DFT (r2SCAN) predicts that a neutral H interstitial in Cd2BiAsO6 in Cmc21 (40-atom cell) has a calculated widest gap near the Fermi level of 2.809 eV and a calculated gap between filled and empty levels of 0.000 eV.

evGW0@r2SCAN gives GaAl5N5P in R3 a calculated widest gap near the Fermi level of 3.888 eV and a calculated gap between filled and empty levels of 3.888 eV.

hybrid DFT (HSE06) gives P-site Sb in WZ InP (5.56% Sb doping) a calculated widest gap near the Fermi level of 1.270 eV and a calculated gap between filled and empty levels of 1.270 eV. Measurements on InP (P63mc) find a band gap of 1.42 eV (nanostructure, 300 K, photoluminescence).

hybrid DFT (HSE06) predicts that Br substituting for S in CuAu-ordered CuInS2 in P-4m2 (1 in 16) has a calculated widest gap near the Fermi level of 1.006 eV and a calculated gap between filled and empty levels of 0.000 eV. As measured, undoped CuInS2 (phase not stated) has a band gap of 1.55 eV (77 K).

r2SCANh gives P-site S in CsAgPSe₃ in P2₁/c, no. 14 (1/4 substitution) a calculated widest gap near the Fermi level of 1.193 eV, a calculated gap between filled and empty levels of 1.193 eV, a net spin moment of the cell of 1 μB and a largest spin moment on one atom of 0.426 μB. In the lab, undoped CsAgPSe3 (P21/c) shows a band gap of 2.55 eV (powder, 295 K, diffuse reflectance).

hybrid DFT (HSE06) gives a neutral Al vacancy in Al₂BiSbO₈ in Cmmm, no. 65 (24-atom supercell) a calculated widest gap near the Fermi level of 0.820 eV, a calculated gap between filled and empty levels of 0.421 eV, a net spin moment of the cell of 3 μB and a largest spin moment on one atom of 0.690 μB.

vdW-DF-C09 predicts that neutral antisite Br on the N sublattice in Li₅NBr₂ in Immm, no. 71 (40-atom supercell) has a calculated widest gap near the Fermi level of 2.072 eV and a calculated gap between filled and empty levels of 0.000 eV.

PBE0 gives Rb₂Sb₂Al₂O₇ in P-3m1, no. 164 a calculated widest gap near the Fermi level of 5.386 eV and a calculated gap between filled and empty levels of 5.386 eV.

TASK predicts that Cs₂Rb₂OBr₂ in I4/mmm, no. 139 has a calculated widest gap near the Fermi level of 3.441 eV and a calculated gap between filled and empty levels of 3.441 eV.

hybrid DFT (HSE06) gives Cd-site Ag in CdGeN₂ in I-42d, no. 122 (25% Ag doping) a calculated widest gap near the Fermi level of 1.271 eV and a calculated gap between filled and empty levels of 0.000 eV.

hybrid DFT (HSE06) predicts that neutral interstitial vanadium in CsVI₃ in P6₃/mmc, no. 194 (30-atom supercell) (remark: not the ground state) has a calculated widest gap near the Fermi level of 1.779 eV, a calculated gap between filled and empty levels of 1.779 eV and a net spin moment of the cell of 17 μB.

HSEsol gives BiTe₂Br₄ in P-1, no. 2 a calculated widest gap near the Fermi level of 1.438 eV and a calculated gap between filled and empty levels of 1.438 eV.

r2SCAN+rVV10 gives La-site Ta (site 1 of 2) in cubic La₂O₃ in Ia-3, no. 206 (1/16 substitution) a calculated widest gap near the Fermi level of 3.245 eV and a calculated gap between filled and empty levels of 0.000 eV. In the lab, La2O3 (C-form, Ia-3) shows an optical gap of 5.6 eV (film, onset of strong absorption, UV absorption edge).

hybrid DFT (HSE06) gives Fe-site Cr in FeZrBr₆ in C2/m, no. 12 (1/4 substitution) a calculated widest gap near the Fermi level of 1.480 eV, a calculated gap between filled and empty levels of 0.904 eV, a net spin moment of the cell of 0.000 μB and a largest spin moment on one atom of 3.703 μB.

hybrid DFT (HSE06) gives KCaCl₃ in Cmcm, no. 63 a calculated widest gap near the Fermi level of 6.858 eV and a calculated gap between filled and empty levels of 6.858 eV.

DD-RSH-CAM predicts that Al-site Hg in LiAlSi₂O₆ in C222, no. 21 (1/4 substitution) has a calculated widest gap near the Fermi level of 4.594 eV, a calculated gap between filled and empty levels of 2.989 eV, a net spin moment of the cell of 1 μB and a largest spin moment on one atom of 0.276 μB.